Simulation summary

## rhombohedral Ba2MgB2O6 (R-3m, no. 166)
r2SCAN0, of the electrons alone, at long wavelengths results
refractive index anisotropy (Δn): 0.100
refractive index: 1.754

## rhombohedral InAgS2 (R-3m, no. 166)
r2SCAN, of the electrons alone, at long wavelengths results
refractive index anisotropy (Δn): 0.008
refractive index: 3.073
experiment: InAgS2 (chalcopyrite, I-42d): refractive index = 2.5

## orthorhombic LaNF2 (Immm, no. 71)
r2SCANh, of the electrons alone, at long wavelengths results
refractive index anisotropy (Δn): 0.270
refractive index: 1.539

## K3As4OBr2Cl4F7 (P1)
HSE06, of the electrons alone, at long wavelengths results
refractive index anisotropy (Δn): 0.220
refractive index: 1.584

## rhombohedral perovskite AlLaO3
r2SCANh, of the electrons alone, at long wavelengths results
refractive index anisotropy (Δn): 0.014
refractive index: 2.052
experiment: refractive index = 2 (at 1240 nm, spectroscopic ellipsometry)

## cubic LiSbSe2 (Fd-3m, no. 227)
r2SCAN, of the electrons alone, at long wavelengths results
refractive index anisotropy (Δn): 0.000
refractive index: 3.485

## tialite (TiAl2O5)
r2SCAN, of the electrons alone, at long wavelengths results
refractive index anisotropy (Δn): 0.099
refractive index: 1.962
experiment: refractive index = 2.025 (at 589 nm, least principal value)

## rhombohedral YScB2O6 (R-3, no. 148)
r2SCAN, of the electrons alone, at long wavelengths results
refractive index anisotropy (Δn): 0.086
refractive index: 1.841

## tetragonal Ge3SiS8 (I-4, no. 82)
r2SCAN, of the electrons alone, at long wavelengths results
refractive index anisotropy (Δn): 0.015
refractive index: 2.141

## ilmenite-type LiNbO3 (R-3)
r2SCANh, of the electrons alone, at long wavelengths results
refractive index anisotropy (Δn): 0.361
refractive index: 1.997
experiment: LiNbO3 (R3c): size of the birefringence = 0.0919 (single crystal, at 600 nm), refractive index = 2.21 (at 1550 nm)

## pyrite-type ZnS2
HSE06, of the electrons alone, at long wavelengths results
refractive index anisotropy (Δn): 0.000
refractive index: 2.621

## monoclinic Al2O3 (Cm, no. 8)
r2SCAN, of the electrons alone, at long wavelengths results
refractive index anisotropy (Δn): 0.039
refractive index: 1.679
experiment: Al2O3 (corundum, R-3c): size of the birefringence = 0.008 (single crystal, visible); Al2O3 (sapphire, R-3c): refractive index = 1.76 (birefringent)